Measurements on SeO2 (P42/mbc) find a volume of 14.75 Å³/atom (286 K, diffraction). At the HSE06+D3(BJ) level, gamma-SeO2 (Pmc21) shows a cell volume per atom of 14 Å³/atom. According to PBEsol, Fe9AlZn2 (P-3m1) has an electronic density of states near the Fermi level (within about 0.4 eV) of 0.854 states/eV per atom, a spin polarisation near the Fermi level of -5.56 %, a Hill shear modulus of 53.45 GPa, a polycrystalline Young's modulus (Hill) of 143.5 GPa, a maximum phonon frequency at Γ (simulation cell) of 379.8 cm⁻¹ and a maximum local spin moment of 2.324 μB. According to PET-MAD-S 1.6 (machine-learned potential), tetragonal BaInN (#129) has a K_0 of 52 GPa. According to r²SCAN, cubic Sr2ZrFeO6 (#225) has a magnetization M of 0.4 μB/atom.